Computed values

At the r²SCAN level, Ti5CoSb2 in I4/mcm, No. 140 shows a net magnetic moment of 0.3 μB/atom.
According to r²SCAN, Ba2ZnAs2 in Ibam has a bulk modulus of 41 GPa.
At the r²SCAN level, scheelite hafnium germanate shows an electronic permittivity of 4.34, a lowest optical vibration at Γ of 144 cm⁻¹, a highest vibration at Γ, with the longitudinal shift of 830 cm⁻¹, a mean frequency of the polar vibrations of 250 cm⁻¹ and a least principal static permittivity of 13.9.
At the r²SCAN level, the (10-1) surface of Mg8In in C2/m shows a surface energy of 0.6 J/m2.
At the r²SCAN level, LuTa3O9 in P21/m, No. 11 shows a density of 9.07 g/cm³, an energy above competing phases of 5 meV/atom and a cohesive energy of 7.42 eV/atom.
At the phonons at Γ and the response to a field (r²SCAN+rVV10) level, Cd4ZnSe5 in I-4, No. 82 (temperature: 900, bands: hse06, carriers: electrons, doping: 19) shows a static permittivity, as AMSET was given it of 9.8 and a polar phonon's effective energy of 26 meV.
According to HSE06, Ag2ZnSiSe2S2 in C2, No. 5 has a theoretical band gap of 1.8 eV.
At the r²SCAN level, Cu3PTe2S2 in Pmn21, No. 31 (remark: without scattering by electrons) shows a lattice thermal conductivity along a at 300 K by the Boltzmann equation in r2SCAN of 1.41 W/(m K), a lattice thermal conductivity along b at 300 K by the Boltzmann equation in r2SCAN of 1.27 W/(m K), a lattice thermal conductivity along c at 300 K by the Boltzmann equation in r2SCAN of 1.45 W/(m K), a mean lattice thermal conductivity with one isotope of each element at 300 K by the Boltzmann equation in r2SCAN of 1.38 W/(m K) and a lattice thermal conductivity in its best direction at 300 K by the Boltzmann equation in r2SCAN of 1.45 W/(m K).
At the r²SCAN level, Hf2Ga3 in Fdd2 shows a root-mean-square Fermi velocity of 4.51 10⁵ m/s, a plasma frequency along a of 3.24 eV, a plasma frequency along b of 2.88 eV and a plasma frequency along c of 4.31 eV.
At the r²SCAN+rVV10 level, AgGa5Se4S4 in P-42m, No. 111 shows a density of 4.64 g/cm³, an energy above competing phases of 13 meV/atom and a cohesive energy of 3.63 eV/atom.
According to r²SCAN, Ag2CuSbTe4 in I-42m has a formation energy of -0.1 eV/atom.
At the r²SCAN+rVV10 level, Sr2SnBi2 in Cmc21, No. 36 shows a net magnetic moment of 0.0 μB/atom.
At the r²SCAN+rVV10 level, CdAs2 in I4122 shows a lattice thermal conductivity along a at 300 K by the Boltzmann equation in r2SCAN of 2.72 W/(m K), a lattice thermal conductivity along b at 300 K by the Boltzmann equation in r2SCAN of 2.72 W/(m K), a lattice thermal conductivity along c at 300 K by the Boltzmann equation in r2SCAN of 5.51 W/(m K), a free path beyond which half of the heat is carried at 300 K by the Boltzmann equation in r2SCAN of 62.6 nm, a mean lattice thermal conductivity with one isotope of each element at 300 K by the Boltzmann equation in r2SCAN of 3.67 W/(m K) and a share of the heat-carrying phonons' scattering that is by four-phonon collisions at 300 K by the Boltzmann equation in r2SCAN of 11.0 %.
According to r²SCAN, La3ZnGa2 in P-3m1, No. 164 has a root-mean-square Fermi velocity of 3.15 10⁵ m/s, a plasma frequency along a of 2.86 eV, a plasma frequency along b of 2.86 eV and a plasma frequency along c of 2.98 eV.
According to r²SCAN, Cu2SnO3 in Cmc21, No. 36 has a formation energy of -0.9 eV/atom.
At the r²SCAN level, Pt3Al in P4/mbm, No. 127 shows a net magnetic moment of 0.0 μB/atom.
At the HSE06, on the structure from r²SCAN+U level, lithium cobalt(II) phosphate (LiCoPO4) in Cc, No. 9 shows an electronic permittivity of 2.62.
According to r²SCANh, wurtzite-stannite CZGeS in Pmn21, No. 31 (remark: without LO-TO splitting) has a highest zone-center phonon frequency of 398 cm-1.
According to r²SCAN, chromium monouranate (CrUO4) in Pbcn, No. 60 has a volume of 12 Å³/atom. Experiment gives CrUO4 (Pbcn) a volume of 12.09 Å³/atom (diffraction).
At the r²SCANh level, Rb2SbB3O8 in P21/c shows a volume of 13 Å³/atom. Experiment gives Rb2SbB3O8 (P21/c) a volume of 13.16 Å³/atom (293 K, diffraction).
At the r²SCAN level, a (110) slab of CuHg2GaS4 in I-42m, No. 121 shows a surface energy of 0.4 J/m2.
At the Boltzmann equation in PET-OMat, on a structure that the potential relaxed and DFT didn't, with Ti's mass set to 12 level, TiV2O4 in C2/m, No. 12 (temperature: 300, mass of: Ti, mass: 12.0) (remark: without scattering by spins) shows a mean lattice thermal conductivity at 300 K by the Boltzmann equation in a learned potential, with one element's mass changed of 10.03 W/(m K), a lattice thermal conductivity in its best direction at 300 K by the Boltzmann equation in a learned potential, with one element's mass changed of 12.23 W/(m K), a lattice thermal conductivity in its worst direction at 300 K by the Boltzmann equation in a learned potential, with one element's mass changed of 7.19 W/(m K), a ratio of the best direction's lattice thermal conductivity to the worst's at 300 K by the Boltzmann equation in a learned potential, with one element's mass changed of 1.70, a mean lattice thermal conductivity with one isotope of each element at 300 K by the Boltzmann equation in a learned potential, with one element's mass changed of 10.04 W/(m K) and a lattice thermal conductivity along a at 300 K by the Boltzmann equation in a learned potential, with one element's mass changed of 7.75 W/(m K).
At the r²SCAN+U level, Zn3Mo2O8(TeO3) in C2/m shows an electronic permittivity of 4.34, a lowest optical vibration at Γ of 58 cm⁻¹, a highest vibration at Γ, with the longitudinal shift of 975 cm⁻¹ and a mean frequency of the polar vibrations of 159 cm⁻¹.
According to r²SCAN, PbSnTe2 in R-3m, No. 166 has a density of 7.16 g/cm³, an energy above competing phases of 4 meV/atom and a cohesive energy of 3.02 eV/atom.